Computed values

GGA-PBEsol predicts that Sc2AlN3 (space group Immm) has a calculated lowest direct bandgap of 1.507 eV. rSCAN gives ordered Cd0.5Zn0.5O (space group Cmmm) a calculated lowest direct bandgap of 0.438 eV. MS2 gives ordered Cd0.75Hg0.25S0.25Te0.75 (space group P3m1) (remark: doubtful: the gap is so narrow that the bands may be crossed or inverted) a calculated lowest direct bandgap of 0.094 eV. r²SCAN predicts that a two-dimensional (2D) nanosheet of ordered W0.5Mo0.5Se2 (ε_biax = +1.6% in plane) has a calculated lowest direct bandgap of 1.420 eV. GFN1-xTB (tight binding) predicts that WSSe (space group P-6m2) (remark: doubtful: it relaxed to a cell whose proportions differ from the given one's by over 8%) has a calculated lowest direct bandgap of 1.254 eV. In the lab, WSSe (alloy, P63/mmc) shows an optical gap of 1.77 eV (1 layer, micro-photoluminescence peak). HSE06@PBE gives wurtzite AlP (space group P63mc) a calculated lowest direct bandgap of 3.155 eV. As measured, AlP (zincblende, F-43m) has a smallest direct gap of 3.62 eV (298 K). GFN1-xTB (tight binding) gives ordered Sn0.2Si0.8C (space group I-4m2) (+0.75% (001) biaxial strain) a calculated lowest direct bandgap of 2.122 eV. PBEsol+U gives zinc-blende CdS a calculated lowest direct bandgap of 0.911 eV. When it is measured, the band gap is 2.42 eV (sphalerite, 298 K).